First-principles data

HSE06 hybrid DFT gives the Cr-Ni-Zn compound CrNi$_5$Zn$_4$ [P4/mmm] (remark: doubtful: it includes the strain energy of another functional's geometry) a formation enthalpy of 0.0 eV per atom. MACE-MPA-0 (machine-learned potential) gives the neutral N vacancy (next to 6 Ti) in Ti$_3$Cr$_2$C$_2$N$_3$ [R$\bar{3}$m] (40-atom supercell, referenced to the pure elements) a defect formation energy of 2.8 eV. MACE-MPA-0 (machine-learned potential) gives the neutral P vacancy (site 1 of 4) in Ga$_6$P$_4$AsSb [P3m1] (36-atom supercell, referenced to the pure elements) a defect formation energy of 2.5 eV. rVV10 predicts that a neutral Se vacancy (site 2 of 3) in WMo2S3Se3 [P3m1] (36-atom cell, from the pure elements) has a defect formation energy of 2.5 eV. r2SCAN meta-GGA gives a neutral Ti interstitial in Rb2LiTiCl6 [P-3m1] (30-atom cell) a net μ$_{spin}$ per cell of 5 μ_B and a largest single-site spin moment (m$_{max}$) of 1.308 μ_B. r2SCAN meta-GGA gives Sc4SnBiN2 [P-6m2] a density of states N(E) averaged over approximately E$_F$ ± 0.4 eV of 0.436 states/eV per atom. BEEF-vdW gives a (010)-oriented surface of Au-Al compound Au$_2$Al [Cmc2$_1$] (13.3 Å slab) (remark: doubtful: it includes the strain energy of another functional's geometry) a surface energy σ of 1.0 J m-2. HSE06 hybrid DFT gives a (001)-oriented surface of cubic CaZrF$_6$ (8.5 Å slab) a mean NN distance of 2.026 Å, a geometric slab thickness excluding atomic radii of 8.494 Å and a shortest interatomic distance of 1.904 Å. PBEsol+U gives calcium vanadium oxide (CaV$_2$O$_6$) [C2/m] a calculated largest E$_g$ near the Fermi energy of 3.129 eV and a calculated energy gap between occupied and unoccupied states of 3.129 eV. SevenNet-0+D3(BJ) (machine-learned potential) gives the neutral Br vacancy in NbOBrI$_2$ [C2] (30-atom supercell, referenced to the pure elements) a defect formation energy of 1.8 eV. optB86b-vdW gives a neutral Cu interstitial defect in magnesium zinc nitride (Mg$_2$ZnN$_2$) [C2/m] (simulation box of 40 atoms) (remark: doubtful) a calculated largest E$_g$ near the Fermi energy of 0.408 eV. SevenNet-0 (machine-learned potential) gives Ni2In3 [P-3m1] an atomic volume of 18 A^3/atom. As measured, it has a volume of 17.65 Å³/atom (diffraction).